DFT results

- CsAlH4 (F-43m): PBEsol (remark: without LO-TO splitting) highest zone-center phonon 1730 cm⁻¹
- CaTi2O4 (Cmcm): HISS volume 10.6 Å³ per atom; vs lab value: volume 10.87 Å³/atom (diffraction)
- ilmenite-type sodium metaniobate, +2% (0001) biaxial strain, out-of-plane dimension fixed: PBE0 calculated band gap 6.29 eV; vs lab value: unstrained NaNbO3 (Pbcm): band gap 3.78 eV (295 K, spectroscopic ellipsometry)
- orthorhombic bromine(I) chloride (BrCl) (#63), under biaxial strain of -0.5% in the (100) plane: rVV10 (remark: doubtful: it relaxed to a cell whose proportions differ from the given one's by over 8%) calculated smallest direct gap 1.592 eV
- rhombohedral ZnCd$_6$Se$_3$Te$_4$ (#160): TM (remark: doubtful: it includes the strain energy of another functional's geometry) formation energy -0.40 eV per atom
- cubic aluminium nitride (#216), +1.5% axial strain in the [001] direction: r2SCAN volume 10.5 Å³ per atom; vs lab value: unstrained AlN (P63mc): volume 10.43 Å³/atom (diffraction)
- cubic vanadium phosphide (V$_3$P) (#223): r2SCAN formation energy -0.72 eV per atom
- hexagonal strontium monotelluride (SrTe) (#194), uniaxial [11-20] strain of +2.4%, laterally clamped: r2SCAN energy relative to the unstrained cell 3.595 meV/atom, uniaxial stress, positive in tension 1.299 GPa
- Rh3CuAl2 (P4/mmm): LDA density of states within about 0.4 eV of the Fermi level 0.614 states/eV per atom
- Ti4InGa (C2/m): LDA (remark: doubtful: it includes the strain energy of another functional's geometry) formation energy -0.29 eV per atom
- hexagonal intermetallic RuNi$_2$Cu (#187), uniaxial [1-100] strain of -2.25%, laterally clamped: PBEsol electron-phonon coupling constant λ 0.263, electrons' mean free path at 300 K 8.576 nm
- tetragonal Cs$_4$TeHI (#107): PBEsol+D3(BJ) volume 41.9 Å³ per atom